rev-vdW-DF2 gives MoN4Nb2Zr (P-6m2, no. 187) a density of states within about 0.2 eV of the Fermi level of 0.380 states/eV per atom.
DFT-LDA gives 4H-gold a density of states within about 0.2 eV of the Fermi level of 0.290 states/eV per atom and a mean Fermi velocity of 13.05 10⁵ m/s.
RPBE gives PdSiW (F-43m, no. 216) a density of states within about 0.2 eV of the Fermi level of 1.808 states/eV per atom and a mean Fermi velocity of 2.175 10⁵ m/s.
PW91 predicts that GeSiW (Fdd2, no. 43) has a density of states within about 0.2 eV of the Fermi level of 0.380 states/eV per atom.
GGA-PBE predicts that B1 scandium arsenide has a density of states within about 0.2 eV of the Fermi level of 0.136 states/eV per atom, a Drude plasma energy (mean over directions) of 2.886 eV and a resistivity times mean free path, ρλ (mean over directions) of 41.94 10⁻¹⁶ Ω m².
r²SCAN predicts that AuGeSc (P63mc, no. 186) (at 5 GPa) (remark: doubtful) has a density of states within about 0.2 eV of the Fermi level of 0.139 states/eV per atom.
GGA-PBEsol predicts that antifluorite magnesium stannide (at 1.5 GPa) has a density of states within about 0.2 eV of the Fermi level of 0.074 states/eV per atom, a shear modulus (Hill average) of 30.51 GPa, a Young's modulus (Hill average) of 76.17 GPa, an elastic constant C11 of 84.94 GPa, an elastic constant C12 of 33.12 GPa and an elastic constant C44 of 34.04 GPa. When Mg2Sn (Fm-3m) at ambient pressure is measured, the shear modulus is 34.2 GPa (single crystal, isotropic average of measured single-crystal elastic constants), the C11 is 82.4 GPa, the C12 is 20.8 GPa and the C44 is 36.6 GPa (sound velocities).
r²SCAN gives AuY (Pm-3m) (on the lattice of MgY) a density of states within about 0.2 eV of the Fermi level of 0.622 states/eV per atom, a mean Fermi velocity of 6.143 10⁵ m/s, a Drude plasma energy (mean over directions) of 4.987 eV and a resistivity times mean free path, ρλ (mean over directions) of 13.87 10⁻¹⁶ Ω m².